Nb-Cu-Ag compound Nb6Cu3Ag (Amm2), (010) in-plane biaxial strain of -1.5% / PBEsol (remark: without LO-TO splitting) / highest-frequency Γ mode without LO–TO splitting: 260 1/cm
Zr-Mo-Zn compound ZrMoZn6 (P4/mmm) / PBEsol (remark: without LO-TO splitting) / highest-frequency Γ mode without LO–TO splitting: 228 1/cm
La-Ni-Al compound LaNiAl3 (I4mm) / optB88-vdW (remark: without LO-TO splitting) / highest-frequency Γ mode without LO–TO splitting: 301 1/cm
Ti-Ag-Al compound TiAgAl (P63/mmc) / HSE06 (remark: without LO-TO splitting) / highest-frequency Γ mode without LO–TO splitting: 309 1/cm
Sr3Sc2O5Te (P4/mmm) / r²SCAN+D3(BJ)-ATM (remark: without LO-TO splitting) / highest-frequency Γ mode without LO–TO splitting: 755 1/cm
Cd4SSeTe2 (R3m) / PBEsol (remark: without LO-TO splitting) / highest-frequency Γ mode without LO–TO splitting: 264 1/cm
La3RhAl3Ge2 (lanthanum rhodium aluminum germanide) (P-62m) / PET-MAD-S 1.6 (machine-learned potential) (remark: without LO-TO splitting) / highest-frequency Γ mode without LO–TO splitting: 290 1/cm
GeSe (R-3m), [1-100], [11-20] shear strain component = +1.2% / r²SCAN+rVV10 (remark: without LO-TO splitting) / highest-frequency Γ mode without LO–TO splitting: 258 1/cm [lab value: unstrained GeSe (gamma, hexagonal layered, P63mc): highest zone-centre phonon 269 cm⁻¹ (Raman spectroscopy)]
BaCu2As2 (barium copper arsenide) (P4/mmm) / r2SCAN (remark: without LO-TO splitting) / highest-frequency Γ mode without LO–TO splitting: 218 1/cm
Ni-Pt compound NiPt (R-3m), (10-10) in-plane biaxial strain of +2.25% / PBEsol (remark: without LO-TO splitting) / highest-frequency Γ mode without LO–TO splitting: 234 1/cm
B3CMo6 (Amm2), (001) in-plane biaxial strain of -1.5% / r2SCAN (remark: without LO-TO splitting) / highest-frequency Γ mode without LO–TO splitting: 584 1/cm
wurtzite CdSe (P63mc), (10-10) plane strained biaxially by +2%, remaining dimensions unchanged / Stillinger-Weber (force field) (remark: without LO-TO splitting) / highest-frequency Γ mode without LO–TO splitting: 251 1/cm
HfRuI6 (hafnium ruthenium iodide) (P-31m), (0001) in-plane biaxial strain of +0.75% / rVV10 (remark: without LO-TO splitting) / highest-frequency Γ mode without LO–TO splitting: 187 1/cm
Nb-Ta compound Nb2Ta (C2/m) / PBEsol (remark: doubtful: it relaxed to a cell whose proportions differ from the given one's by over 8%; without LO-TO splitting) / highest-frequency Γ mode without LO–TO splitting: 196 1/cm
GaAl2N3 (gallium aluminum nitride) (P4/nmm) / r2SCAN (remark: without LO-TO splitting) / highest-frequency Γ mode without LO–TO splitting: 830 1/cm
CdCu2GeSeTe3 (Cm), (001) in-plane biaxial strain of +1.5% / MACE-MPA-0 (machine-learned potential) (remark: without LO-TO splitting) / highest-frequency Γ mode without LO–TO splitting: 207 1/cm